First-principles data

MgCdSSe (P3m1) by HSE06 -> computed widest band gap in the vicinity of the Fermi level 2.478 eV, computed E_LUMO − E_HOMO 2.478 eV
SiO2 (P-1, no. 2), Bi on the Si site (site 1 of 2), 1 out of 12 by HSE06@PBE -> computed widest band gap in the vicinity of the Fermi level 4.256 eV, computed E_LUMO − E_HOMO 1.571 eV, net spin magnetization integrated over the cell 1 μB, maximum local spin moment 0.161 μB; vs measured: undoped SiO2 (amorphous): band gap = 8.9 eV (approximate)
WSeS (C2/m), neutral S-on-Se antisite (site 1 of 2), 24-atom cell by HSE06@PBE -> computed widest band gap in the vicinity of the Fermi level 1.370 eV, computed E_LUMO − E_HOMO 1.370 eV; vs measured: WSeS (P3m1): optical gap = 1.84 eV (film, 1 layer, photoluminescence band centre)
Na2La2Si3O10 (I4/mmm) by r²SCAN+D3(BJ) -> computed widest band gap in the vicinity of the Fermi level 3.382 eV, computed E_LUMO − E_HOMO 3.382 eV
ordered ZrS1.5Se0.5 (P3m1, no. 156), neutral Se on the S site (site 1 of 3), 24-atom supercell by HSE06 -> computed widest band gap in the vicinity of the Fermi level 1.028 eV, computed E_LUMO − E_HOMO 1.028 eV
ordered Na0.5Li1.5S (Fd-3m, no. 227), Sr on the Na site, 1 out of 4 by LAK -> computed widest band gap in the vicinity of the Fermi level 3.907 eV, computed E_LUMO − E_HOMO 0.000 eV
Be2KBO3F2 (R32, no. 155) by GGA-PBEsol -> computed widest band gap in the vicinity of the Fermi level 6.177 eV, computed E_LUMO − E_HOMO 6.177 eV; vs measured: optical gap = 8.43 eV (UV absorption edge)
calcite LuBO3 by revPBE -> computed widest band gap in the vicinity of the Fermi level 5.320 eV, computed E_LUMO − E_HOMO 5.320 eV
MnO (R-3m) by r²SCAN -> computed widest band gap in the vicinity of the Fermi level 1.826 eV, computed E_LUMO − E_HOMO 1.826 eV; vs measured: MnO (Fm-3m): band gap = 3.6 eV (298 K)
wollastonite (CaSiO3) (P-1) by HSE06@PBE -> computed widest band gap in the vicinity of the Fermi level 6.650 eV, computed E_LUMO − E_HOMO 6.650 eV
ordered Sn0.2Si0.8C (R3m, no. 160) by GGA-PBEsol -> computed widest band gap in the vicinity of the Fermi level 0.655 eV, computed E_LUMO − E_HOMO 0.655 eV
Al3GaIn2N6 (P3m1, no. 156) by PBEsol+D3(BJ) -> computed widest band gap in the vicinity of the Fermi level 0.821 eV, computed E_LUMO − E_HOMO 0.821 eV
RbSbF6 (R-3) by HSE06@PBE -> computed widest band gap in the vicinity of the Fermi level 7.485 eV, computed E_LUMO − E_HOMO 7.485 eV
β-Si3N4 (P63/m) by PBEsol0 -> computed widest band gap in the vicinity of the Fermi level 6.383 eV, computed E_LUMO − E_HOMO 6.383 eV; vs measured: Si3N4 (amorphous): band gap = 5.0 eV (approximate value)
ordered Si0.5Ge0.5 (Imm2, no. 44), In on the Si site (site 1 of 3), 1 out of 15 by GGA-PBEsol -> computed widest band gap in the vicinity of the Fermi level 0.332 eV, computed E_LUMO − E_HOMO 0.000 eV; vs measured: Si0.5Ge0.5 (alloy, amorphous): optical gap = 1.45 eV (film, hydrogenated a-Si,Ge:H, about 50 at.% Ge, glow discharge, Tauc plot)
ordered Ga0.5Al0.5As0.5Sb0.5 (R3m, no. 160) by PBE0 -> computed widest band gap in the vicinity of the Fermi level 0.745 eV, computed E_LUMO − E_HOMO 0.745 eV
ordered In0.5Al1.5O3 (R3, no. 146), Ge on the Al site (site 1 of 3), 1 out of 12 by GGA-PBE -> computed widest band gap in the vicinity of the Fermi level 2.814 eV, computed E_LUMO − E_HOMO 0.000 eV
ZnCu2GeTe4 (I-4, no. 82), +0.8% biaxial strain in the (001) plane by r²SCAN -> computed widest band gap in the vicinity of the Fermi level 0.335 eV, computed E_LUMO − E_HOMO 0.045 eV
GeSiN2O (Cm, no. 8), S on the N site (next to 1 Ge and 2 Si), S doping level: 8.33% by LDA -> computed widest band gap in the vicinity of the Fermi level 2.751 eV, computed E_LUMO − E_HOMO 0.000 eV
ordered MgS0.5Se0.5 (R-3m, no. 166), As on the S site, 1 out of 8 by GGA-PBEsol (remark: doubtful: the moment doesn't fit the electron count, so bands are partly filled on this k-mesh) -> computed widest band gap in the vicinity of the Fermi level 1.583 eV, computed E_LUMO − E_HOMO 0.000 eV
ordered Mg0.75Zn0.25O (Pm-3m, no. 221) by PBE0 -> computed widest band gap in the vicinity of the Fermi level 4.909 eV, computed E_LUMO − E_HOMO 4.909 eV
ordered Ge1.5Si1.5N4 (R3, no. 146), neutral Ge on the Si site, 28-atom supercell by GGA-PBEsol -> computed widest band gap in the vicinity of the Fermi level 2.937 eV, computed E_LUMO − E_HOMO 2.937 eV
HfSiC2 (P3m1) by GGA-PBEsol -> computed widest band gap in the vicinity of the Fermi level 1.139 eV, computed E_LUMO − E_HOMO 1.139 eV
ZB InP by HSE06@PBE -> computed widest band gap in the vicinity of the Fermi level 1.467 eV, computed E_LUMO − E_HOMO 1.467 eV; vs measured: band gap = 1.35 eV (cubic (-43m))
Ga5PAs4 (Cm) by HSE06@PBE -> computed widest band gap in the vicinity of the Fermi level 1.483 eV, computed E_LUMO − E_HOMO 1.483 eV; vs measured: Ga5PAs4 (alloy, F-43m): band gap = 1.62 eV (300 K)
Ag3SbSe3 (R3c, no. 161) by PBEsol+D3(BJ) -> computed widest band gap in the vicinity of the Fermi level 0.551 eV, computed E_LUMO − E_HOMO 0.551 eV
Sb2SSeTe, neutral Te vacancy defect (3-fold site) in a sheet, 20-atom supercell by GGA-PBE -> computed widest band gap in the vicinity of the Fermi level 0.421 eV, computed E_LUMO − E_HOMO 0.421 eV
Pd3P2S8 (P-3m1, no. 164), As on the P site, 1 out of 4 by PBE0 -> computed widest band gap in the vicinity of the Fermi level 2.954 eV, computed E_LUMO − E_HOMO 2.954 eV; vs measured: undoped Pd3P2S8 (trigonal layered kagome, P-3m1): band gap = 2.0 eV (single crystal, optical transmittance)
AlYLa2O6 (R-3, no. 148) by PBE0@PBE -> computed widest band gap in the vicinity of the Fermi level 7.954 eV, computed E_LUMO − E_HOMO 7.954 eV
ordered W0.5Mo0.5Se2 (P-6m2, no. 187), neutral Se interstitial, 24-atom supercell by HSE03 (remark: doubtful: the step to a band edge, which was taken from another method's bands, may not hold here) -> computed widest band gap in the vicinity of the Fermi level 0.447 eV, computed E_LUMO − E_HOMO 0.063 eV; vs measured: W0.5Mo0.5Se2 (monolayer, P63/mmc): optical gap = 1.57 eV (monolayer, 300 K, photoluminescence)
Al5InPAs5 (Cm, no. 8) by HSE06@PBE -> computed widest band gap in the vicinity of the Fermi level 1.853 eV, computed E_LUMO − E_HOMO 1.853 eV
ordered AlP0.5As0.5 (P3m1, no. 156), +1.2% biaxial strain in the (0001) plane by HSE06 -> computed widest band gap in the vicinity of the Fermi level 2.517 eV, computed E_LUMO − E_HOMO 2.517 eV